Calculated properties

| crystal | symmetry | measured | method | average volume per atom [A^3/atom] |
|---|---|---|---|---|
| GaCsS2-mC16 | - | volume = 30.83 Å³/atom (diffraction) | r2SCAN+rVV10 | 30.1 |
| hexagonal Co2CN | P-6m2 | - | PBEsol | 7.8 |
| Bi6Sc5IrTe6O36 | P321 | - | r2SCAN | 13.4 |
| monoclinic SnAlInZnN4 | Pc | - | r2SCAN+rVV10 | 13.0 |
| triclinic Sb3AsO6 | P-1 | - | HSE06+D3 | 15.8 |
| Sr2Zn3O5 | Immm | - | HSE06 | 13.0 |
| orthorhombic digallium trisulfide | Cmc2_1 | Ga2S3 (Cc): volume = 21.34 Å³/atom (294 K, diffraction) | r2SCAN+rVV10 | 21.6 |
| trigonal AlScTeS2 | P-3m1 | - | HSE06+D3 | 24.0 |
| Zr15Ag2Hg2Sb | R-3m | - | r2SCAN+rVV10 | 21.3 |
| triclinic OsRu2MgGeSi3 | P-1 | - | r2SCAN | 14.5 |
| CuInHfS4 | P4122 | - | r2SCAN+rVV10 | 20.3 |
| monoclinic Ta2Hf6BaSb4S24 | C2/m | - | r2SCAN | 29.0 |
| rhombohedral bismuth scandium telluride (BiScTe3) | R3m | - | r2SCAN | 33.4 |
| orthorhombic beryllium cobalt oxide (BeCo2O4) | Pnma | - | r2SCAN+U | 8.1 |
| trigonal titanium osmium silicide (TiOs3Si2) | P-3m1 | - | r2SCAN | 13.2 |
| cubic LiZrNiIn intermetallic | F-43m | - | r2SCAN | 15.7 |